First-principles data

Cr5Mo3 (P4/mmm); DFT (LDA); density of electronic states g(E) within roughly 0.2 eV on either side of the Fermi level 0.692 states/eV per atom
TiZr3Co4 (Pmmm); DFT-PBEsol; density of electronic states g(E) within roughly 0.2 eV on either side of the Fermi level 1.145 states/eV per atom
Ba3Ge2Si2 (Immm), at 4.5 GPa; DFT-PBEsol; density of electronic states g(E) within roughly 0.2 eV on either side of the Fermi level 0.550 states/eV per atom
Ta2W3N5 (Amm2), +2% biaxial strain in the (001) plane, other dimensions held; DFT-PBEsol; density of electronic states g(E) within roughly 0.2 eV on either side of the Fermi level 0.417 states/eV per atom; strain energy per atom 23.20 meV per atom; avg. in-plane stress (+ = tension) 17.31 GPa
ordered In0.75Ga0.25P (R-3m); DFT-r2SCAN (remark: doubtful); density of electronic states g(E) within roughly 0.2 eV on either side of the Fermi level 0.464 states/eV per atom
Pb4RhIr (P4/mmm); SCAN; density of electronic states g(E) within roughly 0.2 eV on either side of the Fermi level 0.405 states/eV per atom
Ce2O3 (P-3m1), (11-20)-plane biaxial strain: -3%; DFT-PBEsol (remark: doubtful); density of electronic states g(E) within roughly 0.2 eV on either side of the Fermi level 1.622 states/eV per atom
L12 Ni3Ge; DFT-PBEsol; density of electronic states g(E) within roughly 0.2 eV on either side of the Fermi level 0.591 states/eV per atom; mean carrier speed at the Fermi energy 1.442 10⁵ m/s; G_Hill 98.54 GPa; Young's modulus (Voigt–Reuss–Hill average) 256.8 GPa; elastic stiffness constant C11 313.8 GPa; elastic stiffness constant C12 169.2 GPa; vs observed: C11 = 263 GPa (single crystal), C12 = 143 GPa (single crystal)
B2 PdTi, at p = 7.5 GPa; SCAN; density of electronic states g(E) within roughly 0.2 eV on either side of the Fermi level 1.316 states/eV per atom; mean carrier speed at the Fermi energy 3.958 10⁵ m/s
FeMo3 (Pm-3n), using the V3Fe cell parameters; r2SCAN+rVV10 (remark: doubtful); density of electronic states g(E) within roughly 0.2 eV on either side of the Fermi level 0.613 states/eV per atom
inverse perovskite InSc3N, uniaxial [001] strain of +1.5%, laterally clamped; DFT-r2SCAN; density of electronic states g(E) within roughly 0.2 eV on either side of the Fermi level 0.491 states/eV per atom; strain energy per atom 2.547 meV per atom; uniaxial tensile stress (negative in compression) 3.177 GPa
ordered Ta0.5Nb0.5W3 (P4/mmm), (001)-plane biaxial strain: +2%; r2SCAN-L (remark: doubtful: the k-mesh, or the interpolation on it, may be too coarse); density of electronic states g(E) within roughly 0.2 eV on either side of the Fermi level 0.381 states/eV per atom
LaC2 (Fm-3m), using the LaN2 cell parameters; DFT (LDA); density of electronic states g(E) within roughly 0.2 eV on either side of the Fermi level 0.871 states/eV per atom; mean carrier speed at the Fermi energy 5.077 10⁵ m/s
Al3RhCa4 (Pmm2), using the Ca4RhGa3 cell parameters; DFT-PBEsol; density of electronic states g(E) within roughly 0.2 eV on either side of the Fermi level 0.589 states/eV per atom
SnHf3 (Cmcm); WC; density of electronic states g(E) within roughly 0.2 eV on either side of the Fermi level 0.731 states/eV per atom
FeB-type TiSi; WC; density of electronic states g(E) within roughly 0.2 eV on either side of the Fermi level 0.311 states/eV per atom